Compound  Space group  Case  Method  Result  lab value
Ga3InN4  Cm  -  GFN1-xTB (tight binding)  volume 13.9 Å³ per atom  -
K2NaGaP2  Ibam  ε_[010] = -3%, uniaxial  GGA-PBE  volume 25.8 Å³ per atom  unstrained K2NaGaP2 (Ibam): volume = 25.56 Å³/atom (diffraction)
GeS2  -  sheet  GGA-PBE  lowest optical phonon at the zone centre (negative if imaginary) 123.7 cm⁻¹  -
magnesium germanium nitride (MgGeN2)  P3m1  ε_[0001] = +1.5%, uniaxial  MACE-MPA-0 (machine-learned potential)  lowest optical phonon at the zone centre (negative if imaginary) 148.3 cm⁻¹  -
WMoSe4  P-3m1  biaxially strained by +1.5% in the (0001) plane  vdW-DF-C09  calculated smallest direct gap 1.195 eV  unstrained WMoSe4 (alloy, P63/mmc): smallest direct gap = 1.6 eV (80 K, reflectance)
Sr7CaTi8O24  Pm-3m  -  GGA-PBE  lattice constant a 7.869 Å; density 4.841 g/cm³; mean distance to the nearest neighbour 2.128 Å  -
MgZnSe2  P-4m2  -0.5% biaxial strain in the (100) plane  GGA-PBE  volume 25.1 Å³ per atom  -
Mn3PtZn4  Cmmm  nonmagnetic calculation  r2SCAN meta-GGA  density of states within about 0.4 eV of the Fermi level 1.022 states/eV per atom  -
Co3Fe2O6  Pnnm  -  r2SCAN meta-GGA  largest spin moment on one atom 3.910 μB  -
indium oxide (In2O3)  Pbca  shear strain of +1.5% between the [100] and [001] directions  GGA-PBEsol  lowest optical phonon at the zone centre (negative if imaginary) 58.78 cm⁻¹  -
CsTlSnF6  P3m1  -  GW (G0W0@PBE)  calculated band gap 8.19 eV  -
Ga4P3Sb  Amm2  -  DFT-LDA  calculated smallest direct gap 0.153 eV  -